{"formula": "trigonal Ga3As2Sb", "sg": "P3m1", "xc": "DFT-PBE", "remark": "doubtful", "Hill shear modulus [GPa]": 30.32, "VRH Young's modulus [GPa]": 76.54, "C11 [GPa]": 94.57, "C12 [GPa]": 40.28, "C13 [GPa]": 24.61, "C33 [GPa]": 114.7}
{"formula": "orthorhombic Ti2HfPb3O9", "sg": "Cmmm", "case": "at p = 2 GPa", "xc": "DFT (r2SCAN)", "remark": "doubtful", "harmonic mean of the directional hole effective masses [m_0]": 0.484}
{"formula": "K2NiF4-type dicalcium silicate", "case": "+2% biaxial strain parallel to (110)", "xc": "vdW-DF-cx", "V/N [A^3/atom]": 11, "lab value": "unstrained Ca2SiO4 (P21/c): volume 12.33 Å³/atom (diffraction)"}
{"formula": "trigonal AlScN2", "sg": "P3m1", "case": "constrained to the InAlN2 lattice", "xc": "DFT-PBEsol", "mean clamped-ion dielectric constant": 6.001, "n∞ (orientational average)": 2.450, "birefringence (ne − no)": -0.018}
{"formula": "Sc2Ge2Se5", "sg": "P-3m1", "xc": "GW (G0W0@PBE)", "calculated minimum direct band gap [eV]": 1.163}
{"formula": "orthorhombic InMn3Ti3Sb", "sg": "Amm2", "xc": "DFT (r2SCAN)", "remark": "doubtful", "density of electronic states g(E) within roughly 0.2 eV on either side of the Fermi level [states/eV per atom]": 0.737, "spin polarisation near the Fermi level [%]": 1.44, "highest spin magnetic moment among all atomic sites [Bohr magnetons]": 3.291}
{"formula": "WZ indium arsenide", "case": "-0.5% biaxial strain parallel to (11-20)", "xc": "PET-OMat-S (machine-learned potential)", "strain energy Es [meV per atom]": 0.388, "direction-averaged in-plane stress σip (positive for tension) [GPa]": -0.443}
{"formula": "In3Al2As4Bi", "sg": "R3m", "xc": "DFT-PBE", "density of electronic states g(E) within roughly 0.2 eV on either side of the Fermi level [states/eV per atom]": 0.095}
{"formula": "rhombohedral BiRbO2", "sg": "R-3m", "xc": "DFT-PBE", "formation energy [eV per atom]": -1.2}
{"formula": "tetragonal selenium diiodide", "sg": "P4_2/mnm", "xc": "DFT (LDA)", "calculated energy band gap [eV]": 0.8}
{"formula": "CuAlO2", "sg": "P3m1", "case": "at 4 GPa", "xc": "MACE-MPA-0 (machine-learned potential)", "V/N [A^3/atom]": 11, "lab value": "CuAlO2 (R-3m) at ambient pressure: volume 10.04 Å³/atom (diffraction)"}
{"formula": "cubic OsSr2NaS6", "sg": "Fm-3m", "xc": "DFT-PBEsol", "unit-cell parameter a [angstrom]": 9.590, "mass per unit volume [g/cm³]": 4.374, "average nearest-neighbor distance ⟨dNN⟩ [angstrom]": 2.540}
{"formula": "cubic strontium titanate", "case": "-1% [001] uniaxial strain", "xc": "DFT (LDA)", "strain energy Es [meV per atom]": 1.284, "uniaxial stress σ (positive in tension) [GPa]": -3.482}
{"formula": "monoclinic Ge3SiO8", "sg": "P2/m", "xc": "rSCAN", "effective mass of electrons [m_0]": 0.30}
{"formula": "tetragonal MnNaAs", "sg": "P4/nmm", "case": "+2.4% equibiaxial strain in (110), other strain components zero", "xc": "DFT-PBEsol", "magnetic moment [μB per atom]": 0.0}
{"formula": "orthorhombic In2B2P3Sb", "sg": "Cmm2", "xc": "PET-OMAD-S (machine-learned potential)", "Hill shear modulus [GPa]": 18.89, "VRH Young's modulus [GPa]": 52.48, "νH": 0.389, "longitudinal sound velocity vl (polycrystalline) [km s⁻¹]": 4.536, "transverse sound velocity vt of the polycrystalline aggregate [km s⁻¹]": 1.932, "θD from elastic constants [K]": 243.2}
{"formula": "tetragonal Al5Cu2NiCo2", "sg": "P4mm", "case": "+1.5% biaxial strain parallel to (001)", "xc": "LDA (VWN)", "density of electronic states g(E) within roughly 0.2 eV on either side of the Fermi level [states/eV per atom]": 0.501, "highest spin magnetic moment among all atomic sites [Bohr magnetons]": 0.000}
{"formula": "hexagonal Ni6BSi2", "sg": "P-62m", "case": "-0.8% [0001] uniaxial strain", "xc": "DFT-PBEsol", "unit-cell parameter a [angstrom]": 6.097, "lattice constant c [angstrom]": 2.782, "mass per unit volume [g/cm³]": 7.772, "average nearest-neighbor distance ⟨dNN⟩ [angstrom]": 2.211, "distance from nickel to the closest atom in its first coordination shell [angstrom]": 2.045, "distance from Ni to its farthest first-shell neighbor [angstrom]": 2.782, "lab value": "unstrained Ni6BSi2 (Fe2P type, P-62m): a = 6.105, c = 2.895 Å"}
{"formula": "rhombohedral ZnK4As2", "sg": "R-3m", "xc": "revPBE", "bulk modulus K [GPa]": 18}
{"formula": "tetragonal PdBaO2", "sg": "P4/mmm", "xc": "DFT (LDA)", "highest phonon frequency at q = 0 for the cell used in the calculation [cm-1]": 603.3}
{"formula": "monoclinic Ni3PdSi4", "sg": "Pm", "case": "+0.75% biaxial strain parallel to (100)", "xc": "DFT-PBE", "V/N [A^3/atom]": 13}
{"formula": "rhombohedral Pb3Ba", "sg": "R-3m", "case": "-2.25% biaxial strain parallel to (0001)", "xc": "DFT-PBE", "density of electronic states g(E) within roughly 0.4 eV on either side of the Fermi level [states/eV per atom]": 0.495}
{"formula": "tetragonal NbFePb2O6", "sg": "P4/mmm", "case": "-1.2% biaxial strain parallel to (001)", "xc": "CHGNet 0.3.0 (machine-learned potential)", "remark": "not the ground state", "strain energy Es [meV per atom]": 3.632, "direction-averaged in-plane stress σip (positive for tension) [GPa]": -3.770}
{"formula": "tetragonal Ta2BaLi2O7", "sg": "I4/mmm", "xc": "MACE-MPA-0+D3(BJ) (machine-learned potential)", "lowest zone-centre optic mode frequency (negative when imaginary) [cm-1]": 69.90}
{"formula": "tetragonal strontium bismuth tantalate", "sg": "I4/mmm", "case": "at p = 4 GPa", "xc": "SevenNet-0 (machine-learned potential)", "V/N [A^3/atom]": 13, "lab value": "SrBi2Ta2O9 (I4/mmm) at ambient pressure: volume 13.85 Å³/atom (diffraction)"}
{"formula": "orthorhombic Mo2Hf2CN", "sg": "Cmmm", "xc": "PW91", "calculated energy band gap [eV]": 0.0}
{"formula": "orthorhombic copper(I) tetrafluoroborate", "sg": "Cmcm", "case": "constrained to the NaBF4 lattice", "xc": "RPBE", "effective mass of electrons [m_0]": 0.68}
{"formula": "TaTi3Se8", "sg": "P-3m1", "xc": "DFT (r2SCAN)", "calculated energy band gap [eV]": 0.0}
{"formula": "rhombohedral lithium indium oxide", "sg": "R-3m", "xc": "DFT-PBE", "calculated energy band gap [eV]": 2.2, "lab value": "LiInO2 (tetragonal, I41/amd): band gap 4.0 eV (powder, UV-vis diffuse reflectance)"}
{"formula": "gold", "xc": "DFT-PBE", "V/N [A^3/atom]": 18, "lab value": "volume 16.96 Å³/atom (diffraction)"}
{"formula": "orthorhombic InB7N8", "sg": "Amm2", "xc": "rev-vdW-DF2", "distance from N to its farthest first-shell neighbor [angstrom]": 1.569}
{"formula": "Rh2O3(II)-type indium oxide", "xc": "revPBE+D3(BJ)", "calculated minimum direct band gap [eV]": 1.012, "lab value": "In2O3 (cubic, Ia-3): band gap 2.8 eV (direct)"}